First-principles data

We ran HSE on the (010) surface of YAlN2 (space group Pna21) (10.5 Å film) and found that its ionization potential is 4.50 eV. We ran r2SCAN+rVV10 on the (001) surface of SrOsO3 (space group C2/m) (16.4 Å film) and found that its ionization potential is 4.25 eV. When the (100) surface of Pb5S3Se2 (space group C2/m) (12.2 Å film) is calculated with GGA-PBEsol, the ionization potential is 4.89 eV. We ran r2SCAN+D4+SOC on the (11-20) surface plane of K2AgAuTe2 (potassium silver gold telluride) (space group No. 187) (film thickness 9.4 Å) and found that its ionization potential is 4.64 eV. When LiI (Fm-3m) is measured, the ionisation energy is 7.3 eV (photoemission threshold). We ran r2SCAN+rVV10 on the (110) surface of LiI (space group Fm-3m) (6.3 Å film) and found that its ionization potential is 5.77 eV. We ran r²SCAN on a (010) film of Ag2AlF5 (silver aluminum fluoride) (≈14-Å-thick layer with the outermost F substituted by Br, indices in the ordered crystal's lattice basis) and found that its ionization potential is 6.78 eV. When a neutral Sn vacancy in a sheet of MgSnAt4 (36-atom cell) is calculated with HSE, the ionization potential is 5.86 eV. When AlSb (F-43m) is measured, the ionisation energy is 5.22 eV ((110) face). When the (1 1 0) surface plane of AlSb (aluminum antimonide) (space group No. 136) (film thickness 13.3 Å) is calculated with HSE, the ionization potential is 5.34 eV. We ran HSE on a sheet of NbSe2I2 and found that its ionization potential is 5.87 eV. When the (0 0 1) surface plane of Ca4PbTe5 (calcium lead telluride) (space group No. 139) (film thickness 15.8 Å) is calculated with DFT-LDA, the ionization potential is 4.80 eV. We ran DFT-LDA on the (0001) surface of α-Ga2O3 (space group R-3c) (9.0 Å film) and found that its ionization potential is 7.40 eV. We ran AM05 on the (11-20) surface of CaAuP (space group P63/mmc) (6.3 Å film) and found that its ionization potential is 3.87 eV.